According to PBE+U+D3(BJ), SnCdCu2O4 (C2/m) (remark: doubtful: the gap is so narrow that the bands may be crossed or inverted) has a calculated band gap of 0.09 eV. At the DFT (PBEsol) level, Mo3VC2 (Pc) shows an average volume per atom of 11.8 Å^3/atom. According to r²SCAN+D3(BJ), Sn3TiSe8 (P2/m) ((100) plane strained biaxially by +1.5%) has a maximum first-shell bond length around tin of 2.728 angstrom and an ε_⊥ (normal to the (100) plane) of -1.659 %. According to SevenNet-0+D3(BJ) (machine-learned potential), PbGeO4 (Cmmm) has a lowest zone-centre optic mode frequency (negative when imaginary) of 96.65 cm⁻¹. At the HSE06@PBE level, a sheet of SnS shows an E_vac − E_VBM of 5.22 eV. At the DFT (PBEsol) level, D022 TiAl3 (I4/mmm) (at 4.5 GPa) shows a length of lattice vector a of 3.769 angstrom, a cell parameter along the c axis of 8.445 angstrom, a mass per unit volume of 3.565 g/cc, a mean distance to the closest neighbouring atom of 2.665 angstrom, a distance from titanium to the closest atom in its first coordination shell of 2.665 angstrom and a maximum first-shell bond length around titanium of 2.830 angstrom. When TiAl3 (D0_22, I4/mmm) at ambient pressure is measured, a = 3.844, c = 8.596 Å. When TiAl3 (I4/mmm) at ambient pressure is measured, the density is 3.4 g/cm³. According to DFT (PBEsol), Ag4SrAsSb (R3m) (-2.4% [0001] uniaxial strain, lateral dimensions fixed) has a near-Fermi-level density of states (DOS, window half-width ≈ 0.2 eV) of 0.148 states/eV per atom, an elastic strain energy of 3.498 meV per atom and a longitudinal stress in uniaxial tension (+) or compression (−) of -2.202 GPa. According to PW91, Cu2BaO2 (I4_1/amd) ((100) plane strained biaxially by -3%) has a hole effective mass (harmonic mean over directions) of 0.811 m_0. According to SevenNet-0 (machine-learned potential), In4GaAs2Bi3 (I-4m2) has a bulk modulus B_0 of 37 GPa. At the DFT-LDA level, galena (PbS) (Fm-3m) shows a shear modulus (VRH average) of 34.87 GPa, a Young's modulus (Voigt–Reuss–Hill average) of 88.81 GPa, an elastic stiffness c11 of 164.2 GPa, an elastic stiffness c12 of 15.98 GPa, an elastic stiffness c44 of 19.91 GPa and an isotropic Poisson ratio (VRH) of 0.274. As measured, it has a shear modulus of 33 GPa (cubic, 293 K, polycrystal average from single-crystal data), a Young's modulus of 84 GPa (cubic, 293 K, polycrystal average from single-crystal data), a C11 of 127 GPa (rock salt, 300 K), a C12 of 29.8 GPa (galena, single crystal, 298 K), a C44 of 25 GPa (single crystal) and a Poisson's ratio of 0.28 (galena, isotropic mean value for mineral). At the HSE06@PBE level, CuAu-type In0.5Ga0.5P ((001) biaxial strain, ε_∥ = +2%, ε_⊥ = 0) shows a calculated lowest direct bandgap of 1.225 eV. In the lab, unstrained In0.5Ga0.5P (alloy, F-43m) shows a band gap of 1.98 eV. According to PET-OMat-S (machine-learned potential), Ru2NbTi (P4/mmm) (under uniaxial strain of -2.25% in the [110] direction) (remark: without LO-TO splitting) has a highest optical phonon frequency at Γ of 292 cm⁻¹. At the DFT (PBE) level, ordered InGa0.5Al0.5S3 (P-6m2) shows a lowest zone-centre optic mode frequency (negative when imaginary) of -127.1 cm⁻¹. At the DFT-LDA level, nickel(II) sulfide (Cmc2_1) shows an average volume per atom of 15.0 Å^3/atom. In experiments on NiS (R3m), the volume is 13.96 Å³/atom (diffraction). At the HSE06 hybrid DFT level, ordered Hf0.5Ti0.5O2 (I4_1md) shows a calculated band gap of 3.96 eV. Experiment gives Hf0.5Ti0.5O2 (orthorhombic, Pbcn) an optical gap of 3.42 eV (nanostructure, nanocrystalline sputtered film, allowed indirect transition, optical transmission). According to PET-OMAD-S+D3(BJ) (machine-learned potential), ZnGeN2 (R3m) (-2% uniaxial strain along [0001]) has an average volume per atom of 11.1 Å^3/atom. As measured, unstrained ZnGeN2 (Pna21) has a volume of 11.40 Å³/atom (diffraction). According to SevenNet-0 (machine-learned potential), PbZrSr2O6 (P4/mmm) has an average volume per atom of 15.2 Å^3/atom. At the SevenNet-l3i5 (machine-learned potential) level, AlCu6Si (Pmm2) shows an average volume per atom of 12.2 Å^3/atom. According to SCAN, K3Cl2Br (P-3m1) ((0001) plane strained biaxially by -1%) has a hole effective mass (harmonic mean over directions) of 1.443 m_0. According to non-SCC DFTB+LJ (tight binding), a 2D sheet of molybdenum disulfide (in-plane strain: +2.4%, biaxial) has a lowest zone-centre optic mode frequency (negative when imaginary) of 479.6 cm⁻¹. According to DFT (PBEsol), Cd4S2SeTe (Pm) (at 2 GPa) has a length of lattice vector a of 6.936 angstrom, a lattice constant b of 4.236 angstrom, a cell parameter along the c axis of 7.320 angstrom, a mass per unit volume of 5.562 g/cc, a mean distance to the closest neighbouring atom of 2.546 angstrom and a distance from tellurium to the closest atom in its first coordination shell of 2.722 angstrom. According to DFT-LDA, beta-PdBi2 (under uniaxial strain of -3.6% in the [110] direction) (remark: doubtful) has an elastic strain energy of 5.908 meV per atom. At the SevenNet-0 (machine-learned potential) level, ordered VTa0.5Nb0.5Se4 (C2/m) shows a formation energy of -0.58 eV per atom. At the DFT (PBE) level, NbCrNaS4 (P2/m) shows an avg. NN distance at the Nb site (6 neighbors) of 2.481 angstrom. According to MACE-MPA-0 (machine-learned potential), Mo3VN4 (P-3m1) has a lowest zone-centre optic mode frequency (negative when imaginary) of 113.0 cm⁻¹. At the HSEsol level, ordered PtS1.5Se0.5 (P3m1) (lattice parameters set to Zr2S3Se values) shows a calculated band gap of 1.13 eV. At the SevenNet-0 (machine-learned potential) level, ordered Cs0.5Rb1.5FBr (I4/mmm) (remark: without LO-TO splitting) shows a highest optical phonon frequency at Γ of 127 cm⁻¹. According to LDA (VWN), ordered GaTe0.75S0.25 (P3m1) (remark: doubtful) has an effective mass of electrons of 0.28 m_0. At the MACE-MPA-0 (machine-learned potential) level, HfAl2BaO6 (P4/mmm) shows an elastic stiffness c44 of 94.06 GPa, an isotropic Poisson ratio (VRH) of 0.286, a longitudinal acoustic velocity (polycrystalline average) of 6.481 km s⁻¹, a transverse acoustic velocity v_T in polycrystalline form of 3.549 km s⁻¹ and a θ_D from elastic constants of 532.2 K. At the SCAN level, ordered Si2.5Ge0.5C2 (Imm2) shows a near-Fermi-level density of states (DOS, window half-width ≈ 0.2 eV) of 0.074 states/eV per atom. According to PET-OMat-S (machine-learned potential), WPdSi (I4mm) has an elastic stiffness c11 of 175.9 GPa, an elastic stiffness c12 of 266.4 GPa, an elastic stiffness c13 of 186.0 GPa, an elastic stiffness c33 of 265.8 GPa and an elastic stiffness c44 of 90.52 GPa. According to MACE-MPA-0 (machine-learned potential), SnZrMn2O6 (R3) has a shear modulus (VRH average) of 63.18 GPa, a Young's modulus (Voigt–Reuss–Hill average) of 168.3 GPa, an elastic stiffness c11 of 273.6 GPa, an elastic stiffness c12 of 142.9 GPa, an elastic stiffness c13 of 119.7 GPa and an elastic stiffness c33 of 212.4 GPa.